orthorhombic Cr₂NiCAs in Amm2, no. 38; DFT (PBE); mean atomic volume 11 A^3/atom
t-PtBi₂, under biaxial strain of -3% in the (0001) plane; WC; calculated band-gap energy 0.0 eV [lab value: unstrained PtBi2 (trigonal layered, P31m): band gap 0 eV (metallic, no gap)]
rhombohedral ScGa₂AlO₆ in R3, no. 146; DFT (PBE); m_h* (harmonic average over directions) 2.117 m_0
monoclinic Co₂NiSi₆ in C2/m, no. 12, ordered, space group Immm; r2SCAN meta-GGA; mean density of states in a window of roughly ±0.4 eV centred on E_F 0.215 states/eV per atom
rhombohedral BiFeO₃ in R3c, no. 161; CHGNet 0.3.0 (machine-learned potential); mean atomic volume 13 A^3/atom [lab value: volume 12.40 Å³/atom (10 K, diffraction)]
NiO₈Cl₂, 2D sheet, +1% in-plane biaxial strain; DFT (PBEsol); magnetic moment per atom 0.2 μB per atom
rhombohedral CaAl₂ZrO₆ in R32, no. 155; DFT (PBEsol); calculated E_g (direct) 3.680 eV
tetragonal GdSmB₁₂ in P4/mmm, no. 123; PBE+U; formation energy from the elements -0.4 eV atom⁻¹